Calculated properties

1. TaMoN2 [P63/mmc]: r²SCAN computed energy band gap 0.00 eV
2. In2SbP [#115]: SCAN computed energy band gap 0.00 eV
3. Cu3Au-type VIr3: GGA-PBE computed energy band gap 0.00 eV
4. ScGaAlN3 [P3m1]: HSEsol computed energy band gap 2.50 eV
5. B3N2As [#119], +1.6% biaxial strain in (001), no Poisson relaxation: HSE computed energy band gap 1.79 eV
6. NaHF2 [#166], P = 6 GPa: GGA-PBEsol computed energy band gap 7.35 eV
7. rock-salt CaS [Fm-3m]: GGA-PBE computed energy band gap 2.29 eV [measured: band gap = 4.43 eV]
8. Ti3CN2 [P-3m1]: PBEsol+SOC computed energy band gap 0.00 eV
9. BSb [F-43m]: PBE+D3(BJ) computed energy band gap 0.75 eV
10. rock-salt SrS [#225]: HSE computed energy band gap 3.38 eV [measured: band gap = 4.1 eV]
11. epsilon-TiH2 [I4/mmm], at 6 GPa: DFT-LDA computed energy band gap 0.00 eV [measured: TiH2 (Fm-3m) at ambient pressure: band gap = 0 eV (metallic, no gap)]
12. ZnO [F-43m], -4.5% uniaxial strain along [111]: PBE0 computed energy band gap 3.05 eV [measured: unstrained ZnO (zinc blende, F-43m): band gap = 3.27 eV]